DFT results

We ran r²SCAN on FeNiS₄ (P2₁/c, #14) and found that its volume per atom is 14.2 Å³ per atom.
When Na2SnO2 (C2/m) is calculated with GGA-PBE, the volume per atom is 18.4 Å³ per atom.
When Pt₃Y₂Zn (P2₁/m, #11) is calculated with r²SCAN, the volume per atom is 19.5 Å³ per atom.
We ran r2SCAN+U on CrWF6 (R3) and found that its volume per atom is 13.5 Å³ per atom.
When CrAsSe (P213) is calculated with GGA-PBE, the volume per atom is 19.1 Å³ per atom.
We ran r²SCAN on Al₂CrSe₄ (C2/m, #12) and found that its volume per atom is 24.1 Å³ per atom.
When FeLiS₂ (Pna2₁, #33) is calculated with GGA-PBE, the volume per atom is 19.8 Å³ per atom.
We ran r2SCAN+rVV10 on K₅S₃Tl (Imm2, #44) and found that its volume per atom is 32.9 Å³ per atom.
When InSnGeTe (R-3m) is calculated with r2SCAN+rVV10, the volume per atom is 32.0 Å³ per atom.
When Na₂O₂Pt (Immm, #71) is calculated with GGA-PBE, the volume per atom is 14.1 Å³ per atom. Experimentally, it has a volume of 13.71 Å³/atom (diffraction).
We ran r²SCAN on NaEu2O3 (Immm) and found that its volume per atom is 15.2 Å³ per atom.
We ran GGA-PBE on ZrSe₃ (zirconium triselenide) (P2₁/m, #11) and found that its volume per atom is 26.6 Å³ per atom. As measured, ZrSe3 (P21/m) has a volume of 23.74 Å³/atom (diffraction).
When BaLi₄RaTe₄ (Cmmm, #65) is calculated with HSEsol, the volume per atom is 28.1 Å³ per atom.
When cubic cesium lead chloride is calculated with r²SCAN, the volume per atom is 36.5 Å³ per atom. Experimentally, it has a volume of 35.22 Å³/atom (diffraction).
When YNbO₄ (yttrium niobate) (Cmcm, #63) is calculated with r2SCAN+U, the volume per atom is 16.2 Å³ per atom. Experimentally, YNbO4 (C2/c) has a volume of 12.22 Å³/atom (diffraction).
We ran r2SCAN+rVV10 on NaInI₄ (sodium tetraiodoindate) (P2/c, #13) and found that its volume per atom is 37.7 Å³ per atom. Experimentally, NaInI4 (P21/c) has a volume of 42.34 Å³/atom (diffraction).